r²SCAN+U fit to orders gives FeCl3 in R-3c (transition: Néel) a Weiss constant from a fit to ordered spin states of -577 K, a width of the magnon spectrum from mapping the energies of magnetic orders onto a spin model of 50 meV and a spin-wave speed c from a spin model fitted to the energies of magnetic orderings of 19.8 km/s. Experimentally, FeCl3 (phase not stated) has a Curie-Weiss temperature of -12 K (150 to 400 K, magnetic susceptibility). GGA-PBE gives Sb₂O₃ (antimony trioxide) in C2/m, monoclinic a ΔEf of -1.26 eV/atom. When Sb4O6 (senarmontite, Fd-3m) is measured, the formation enthalpy is -344.3 kcal/mol (298 K). r²SCAN predicts that CePd₂P₂ in I4/mmm, tetragonal has a magnetization M of 0.00 μ_B/atom. In the lab, it shows a saturation moment per atom of 0.386 μB (ThCr2Si2-type tetragonal, single crystal, VSM magnetometry). GGA-PBE predicts that TiNb₂B₄ in Immm, orthorhombic has a ΔEf of -0.90 eV/atom. r²SCAN+D4 gives (SOF₂)(CSF₄) in P1, triclinic a D_calc of 2.15 g/cc and a decomposition energy (negative if stable) of 179 meV/atom. r²SCAN+rVV10 gives YMn₂PO in Cmcm, orthorhombic a magnetization M of 0.14 μ_B/atom. diffusion Monte Carlo on cohesion (with LDA's fixed nodes) gives scheelite-type potassium periodate a DMC cohesive energy of 2.88 eV/atom. r²SCAN gives Co₂PtO₅ in C2/c, monoclinic a modulus of rigidity (G) of 117 GPa and a tensile modulus of 299 GPa.